Experimentally, TiO2 (P42/mnm) has a volume of 10.39 Å³/atom (300 K, diffraction). At the PBE+U level, α-PbO2-type TiO2 shows a V/N of 10.7 Å³ per atom.

According to MACE-MPA-0+D3(BJ) (machine-learned potential), WMoS2Se2 (space group Pm) has a V/N of 19.2 Å³ per atom.

Experiment gives Sn2Co (I4/mcm) a volume of 18.42 Å³/atom (diffraction). At the MACE-MPA-0 (machine-learned potential) level, Sn2Co (space group I4/mcm) shows a V/N of 18.6 Å³ per atom.

At the DFT (PBE) level, Mo3W3B2P2 (space group Amm2) shows a V/N of 12.9 Å³ per atom.

At the PET-OMat-S (machine-learned potential) level, ordered Bi2Se0.5S2.5 (space group P21/m) shows a V/N of 27.0 Å³ per atom.

According to DFT (PBE), GaCa4LiAs4 (space group Cm) has a V/N of 24.5 Å³ per atom.

At the PBE+D3(BJ) level, W3S5Te (space group Cm) shows a V/N of 18.6 Å³ per atom.

Measurements on MgTiO3 (R-3) find a volume of 10.26 Å³/atom (diffraction). At the DFT (PBE) level, geikielite (MgTiO3) (space group R-3) shows a V/N of 10.5 Å³ per atom.

At the PET-OMat-S (machine-learned potential) level, Au4Mn (space group I4/m) shows a V/N of 17.3 Å³ per atom.

According to DFT (PBE), SnPb3S4 (space group P4/mmm) has a V/N of 26.6 Å³ per atom.

Experimentally, Au2O3 (Fdd2) has a volume of 12.95 Å³/atom (diffraction). According to PW91, Au2O3 (space group Fdd2) has a V/N of 13.8 Å³ per atom.

According to DFT-LDA, SnGeSTe (space group R3m) has a V/N of 24.7 Å³ per atom.

When SiO2 (P41212) is measured, the volume is 14.40 Å³/atom (338 K, diffraction). According to Tersoff (force field), alpha-cristobalite SiO2 (space group P41212) has a V/N of 15.3 Å³ per atom.

According to PW91, InGa2P2As (space group Imm2) has a V/N of 24.0 Å³ per atom.

At the SevenNet-0+D3(BJ) (machine-learned potential) level, PbCs2GeCl6 (space group Fm-3m) shows a V/N of 32.9 Å³ per atom.

At the PBE+D3(BJ) level, W2VNbS7Se (space group Pm) shows a V/N of 17.7 Å³ per atom.

According to PET-OMat-S (machine-learned potential), Hf3P2S3 (space group P-62m) has a V/N of 19.6 Å³ per atom.

When TiO (Fm-3m) is measured, the volume is 9.89 Å³/atom (diffraction). At the MACE-MPA-0 (machine-learned potential) level, TiO (space group P-6m2) shows a V/N of 9.6 Å³ per atom.

At the SevenNet-0 (machine-learned potential) level, Ti5WC6 (space group C2/m) shows a V/N of 10.2 Å³ per atom.

At the MACE-MPA-0 (machine-learned potential) level, YLaSi2O7 (space group C2) shows a V/N of 14.1 Å³ per atom.

According to DFT (PBEsol), NbTiO4 (space group Imm2) has a V/N of 17.9 Å³ per atom.

According to DFT (PBEsol), TiP-type HfP (space group P63/mmc) has a V/N of 17.5 Å³ per atom.

According to DFT (PBE), InAlGa3AsSb4 (space group Cm) has a V/N of 30.1 Å³ per atom.

At the DFT (PBEsol) level, ZnPtIn (space group Imma) shows a V/N of 16.8 Å³ per atom.

According to PBE+D4, Al3Ga2InAs2P4 (space group Cm) has a V/N of 22.0 Å³ per atom.

When Nb3Te4 (P63/m) is measured, the volume is 25.69 Å³/atom (diffraction). At the PET-OMAD-S (machine-learned potential) level, Nb3Te4 (space group P63/m) shows a V/N of 25.3 Å³ per atom.

According to PBE+D3(BJ), PtSnS4 (space group P2/m) has a V/N of 20.0 Å³ per atom.

At the MACE-MPA-0 (machine-learned potential) level, Be3CdS2Te2 (space group R3m) shows a V/N of 21.7 Å³ per atom.

At the PET-MAD-S 1.6 (machine-learned potential) level, zincblende BeS shows a V/N of 14.4 Å³ per atom.

At the PBE+D3(BJ) level, Al2GaInO6 (space group R3) shows a V/N of 9.9 Å³ per atom.

According to EAM (force field), CuAu2Pt3 (space group C2/m) has a V/N of 14.9 Å³ per atom.

In the lab, BeBr2 (Ibam) shows a volume of 26.77 Å³/atom (diffraction). At the PBEsol+D3 level, BeBr2 (space group Ibam) shows a V/N of 25.1 Å³ per atom.